DFT results

Compound, Symmetry, System, Functional, Atomic volume [Å3/atom], experiment
Si (silicon), "C2/m, #12", [100] axis strained uniaxially by +3.6%, GGA-PBEsol, 21.3, unstrained Si (Fd-3m): volume = 20.02 Å³/atom (diffraction)